Q: What does DFT-PBEsol give for trigonal Al2BP3 (P3m1) ([0001] axis strained uniaxially by +3%)?
A: The volume is 17.8 Å³ per atom.

In the lab, NaCuSe (P4/nmm) at ambient pressure shows a volume of 19.11 Å³/atom (diffraction).
Q: What does PET-MAD-S 1.6 (machine-learned potential) give for orthorhombic NaCuSe (sodium copper selenide) (Cmcm) (under 6 GPa)?
A: The volume is 18.3 Å³ per atom.

Task: estimate the DFT-HSE06 result for tetragonal LaTiPt2Zn intermetallic (I-4m2) (+1.5% (100) biaxial strain).
Answer: volume 20.0 Å³ per atom

Q: What does DFT-PBEsol give for orthorhombic Cd3Mg2S4Se (Imm2)?
A: The volume is 24.5 Å³ per atom.

Task: estimate the DFT-r2SCAN result for trigonal Ba2ZnH6 (barium zinc hydride) (P-3m1) (+1.2% (0001) biaxial strain).
Answer: volume 13.6 Å³ per atom

Q: What does r2SCAN+SOC give for AgHg2GaSe2S2 (Cm)?
A: The volume is 25.4 Å³ per atom.

Q: What does DFT-HSE06 give for monoclinic In2B2N2SbAs (Cm)?
A: The volume is 15.9 Å³ per atom.

Q: What does DFT-PBEsol give for Cu3VS3Se (R3m)?
A: The volume is 19.3 Å³ per atom.

Task: estimate the DFT-PBEsol result for monoclinic CaMg2Ga2N4 (calcium magnesium gallium nitride) (Cm).
Answer: volume 12.5 Å³ per atom

Q: What does PBEsol+SOC give for orthorhombic TaAu3 intermetallic (Pmmm)?
A: The volume is 16.9 Å³ per atom.

Q: What does PET-OMAD-S (machine-learned potential) give for orthorhombic Sc6AlN7 (scandium aluminum nitride) (Immm) (-1.6% (001) biaxial strain)?
A: The volume is 10.5 Å³ per atom.

Q: What does PET-OMat-S (machine-learned potential) give for trigonal Sr2PbS3 (strontium lead sulfide) (P-3m1)?
A: The volume is 27.7 Å³ per atom.